Computed values

DFT-PBEsol gives β-Ge3N4 (P6_3/m, No. 176) (-1.5% uniaxial strain along [0001]) an a-axis lattice constant of 8.121 Å, a c of 3.052 Å, a mass density of 5.220 g/cm³, an average distance from each atom to its closest neighbor of 1.839 Å, a minimum first-shell distance around Ge of 1.838 Å and a longest Ge–X distance (X = first-shell neighbor) of 1.858 Å. In experiments on unstrained Ge3N4 (P63/m), a = 8.038, c = 3.074 Å (powder). In experiments on unstrained Ge3N4 (rhombohedral, R-3), the density is 5.25 g/cm³ (pycnometry).
DFT-PBE gives rocksalt NbC an a-axis lattice constant of 4.487 Å, a mass density of 7.713 g/cm³ and an average distance from each atom to its closest neighbor of 2.244 Å. Measurements on NbC (Fm-3m) find a = 4.47 Å (face centered cubic) and a density of 7.82 g/cm³ (cubic, 298 K).
DFT-PBE predicts that ScYO3 (P3m1, No. 156) has an a-axis lattice constant of 3.543 Å, a c of 5.795 Å, a mass density of 4.794 g/cm³, an average distance from each atom to its closest neighbor of 2.172 Å and a minimum nearest-neighbour distance for Sc of 2.075 Å. In the lab, ScYO3 (perovskite, Pnma) shows a density of 4.931 g/cm³ (from unit-cell volume).
DFT-PBE predicts that Fe4ErB4 (P4_2/nmc, No. 137) has an a-axis lattice constant of 5.010 Å and a c of 6.933 Å.
DFT-PBEsol predicts that BaCl2 (Pnma, No. 62) (-1.5% biaxial strain in the (100) plane) has an a-axis lattice constant of 7.878 Å, a lattice constant b of 4.605 Å, a c of 9.191 Å, a mass density of 4.148 g/cm³, an average distance from each atom to its closest neighbor of 3.051 Å and a minimum first-shell distance around Cl of 2.993 Å. As measured, BaCl2 (Pnma) has a = 7.878, b = 4.736, c = 9.436 Å (polycrystal, 295 K, X-ray diffraction, on the paper's own axes). As measured, unstrained BaCl2 (Pnma) has a density of 3.8 g/cm³ (specific gravity).
DFT-PBE predicts that WVN2 (R-3m, No. 166) (at 10 GPa) (remark: doubtful) has an a-axis lattice constant of 2.825 Å, a c of 16.11 Å, a mass density of 11.76 g/cm³, an average distance from each atom to its closest neighbor of 2.089 Å, a minimum first-shell distance around N of 2.064 Å and a longest N–X distance (X = first-shell neighbor) of 2.163 Å.
DFT-PBEsol predicts that klockmannite CuSe (at 3 GPa) has an a-axis lattice constant of 3.920 Å, a c of 16.93 Å, a mass density of 6.304 g/cm³, an average distance from each atom to its closest neighbor of 2.321 Å, a minimum first-shell distance around Cu of 2.263 Å and a longest Cu–X distance (X = first-shell neighbor) of 2.407 Å. Experiment gives CuSe (klockmannite, P63/mmc) at ambient pressure a = 3.93, c = 17.22 Å and a density of 6.122 g/cm³ (298 K, X-ray density).
DFT-PBEsol predicts that Nb2CN (R-3m, No. 166) (+0.5% biaxial strain in the (10-10) plane) has an a-axis lattice constant of 3.122 Å, a c of 15.42 Å, a mass density of 8.072 g/cm³, an average distance from each atom to its closest neighbor of 2.188 Å, a minimum first-shell distance around C of 2.162 Å and a longest C–X distance (X = first-shell neighbor) of 2.167 Å.
DFT-PBE predicts that SnPdAg2 (Pm, No. 6) (-0.8% uniaxial strain along [100]) has an a-axis lattice constant of 5.192 Å, a lattice constant b of 4.773 Å, a c of 5.892 Å, a mass density of 10.03 g/cm³, an average distance from each atom to its closest neighbor of 2.860 Å and a minimum first-shell distance around Ag of 2.879 Å.
DFT-PBEsol gives MnCuSb (I-4m2, No. 119) (-1% uniaxial strain along [001]) an a-axis lattice constant of 4.259 Å, a c of 5.879 Å, a mass density of 7.483 g/cm³, an average distance from each atom to its closest neighbor of 2.587 Å, a minimum first-shell distance around Sb of 2.587 Å and a longest Sb–X distance (X = first-shell neighbor) of 2.587 Å.
DFT-PBEsol predicts that GaInO3 (Cm, No. 8) (+3% uniaxial strain along [010]) has an a-axis lattice constant of 12.08 Å, a lattice constant b of 3.275 Å, a c of 6.399 Å, a mass density of 6.356 g/cm³, an average distance from each atom to its closest neighbor of 1.962 Å and a minimum first-shell distance around Ga of 1.893 Å.
DFT-PBE gives Co2Cu (I4/mcm) an a-axis lattice constant of 5.601 Å, a c of 4.554 Å, a mass density of 8.435 g/cm³ and an average distance from each atom to its closest neighbor of 2.254 Å.
DFT-PBEsol predicts that RhCoAs (P-62m, No. 189) has an a-axis lattice constant of 6.284 Å, a c of 3.519 Å, a mass density of 9.801 g/cm³, an average distance from each atom to its closest neighbor of 2.391 Å, a minimum first-shell distance around As of 2.337 Å and a longest As–X distance (X = first-shell neighbor) of 2.615 Å.
DFT (r2SCAN) predicts that Ni2Ti2GeSi (P2_1/m, No. 11) (+1% biaxial strain in the (010) plane) has an a-axis lattice constant of 6.245 Å, a lattice constant b of 3.646 Å, a c of 7.114 Å, a mass density of 6.435 g/cm³, an average distance from each atom to its closest neighbor of 2.412 Å and a minimum first-shell distance around Ni of 2.286 Å.
DFT-PBE predicts that wurtzite BP (P63mc) has an a-axis lattice constant of 3.198 Å, a c of 5.303 Å, a mass density of 2.954 g/cm³, an average distance from each atom to its closest neighbor of 1.963 Å and a minimum nearest-neighbour distance for B of 1.963 Å. As measured, BP (F-43m) has a density of 2.9 g/cm³.
DFT-PBE gives TaYO4 (P2_1, No. 4) (-1% biaxial strain in the (010) plane) an a-axis lattice constant of 5.148 Å, a lattice constant b of 5.258 Å, a c of 5.373 Å, a mass density of 7.696 g/cm³, an average distance from each atom to its closest neighbor of 2.047 Å and a minimum first-shell distance around Ta of 1.976 Å. Experimentally, unstrained TaYO4 (phase not stated) has a density of 7.5 g/cm³ (Nb-activated phosphor).
DFT-PBEsol gives MoTiSi4 (F222, No. 22) (-1% uniaxial strain along [100]) an a-axis lattice constant of 4.606 Å, a lattice constant b of 8.190 Å, a c of 8.540 Å, a mass density of 5.282 g/cm³, an average distance from each atom to its closest neighbor of 2.502 Å and a minimum first-shell distance around Ti of 2.534 Å.
DFT-PBE gives AlGa5N6 (Cm, No. 8) (-2.4% uniaxial strain along [010]) an a-axis lattice constant of 11.86 Å, a lattice constant b of 3.126 Å, a c of 7.653 Å, a mass density of 5.570 g/cm³, an average distance from each atom to its closest neighbor of 1.936 Å and a minimum first-shell distance around N of 1.902 Å.
DFT (r2SCAN) predicts that Mg2GeSiO6 (Cc, No. 9) (+2.4% uniaxial strain along [010]) has an a-axis lattice constant of 10.19 Å, a lattice constant b of 9.035 Å, a c of 5.357 Å, a mass density of 3.572 g/cm³, an average distance from each atom to its closest neighbor of 1.743 Å and a minimum first-shell distance around Si of 1.611 Å.
DFT-PBEsol predicts that TiZrSe4 (P-4m2, No. 115) (at 3 GPa) has an a-axis lattice constant of 4.453 Å, a c of 6.425 Å, a mass density of 5.931 g/cm³, an average distance from each atom to its closest neighbor of 2.594 Å, a minimum first-shell distance around Se of 2.561 Å and a longest Se–X distance (X = first-shell neighbor) of 3.340 Å.
DFT-PBE predicts that aluminate sodalite Al6Cd4O12S has an a-axis lattice constant of 8.943 Å, a mass density of 3.880 g/cm³ and an average distance from each atom to its closest neighbor of 1.887 Å. In the lab, Al6Cd4O12S (I-43m) shows a = 8.82 Å (powder).
DFT-PBEsol gives SnNiRhMn (F-43m, No. 216) (at 10 GPa) an a-axis lattice constant of 6.005 Å, a mass density of 10.28 g/cm³, an average distance from each atom to its closest neighbor of 2.600 Å, a minimum first-shell distance around Sn of 2.600 Å, a longest Sn–X distance (X = first-shell neighbor) of 2.600 Å and a dilatation ΔV/V of -4.862 %.
DFT-PBE gives WMoN2 (P3m1) (P3m1 order with 12% unlike pairs) an a-axis lattice constant of 2.859 Å, a c of 11.51 Å, a mass density of 12.55 g/cm³ and an average distance from each atom to its closest neighbor of 2.163 Å.
DFT (r2SCAN) predicts that PdSn4 (Ccce) (-1.5% uniaxial strain along [001]) has an a-axis lattice constant of 6.487 Å, a lattice constant b of 11.69 Å, a c of 6.350 Å, a mass density of 8.015 g/cm³, an average distance from each atom to its closest neighbor of 2.803 Å and a minimum first-shell distance around Sn of 2.803 Å. In the lab, PdSn4 (Ccce) shows a = 6.442, b = 11.445, c = 6.389 Å (on the paper's own axes).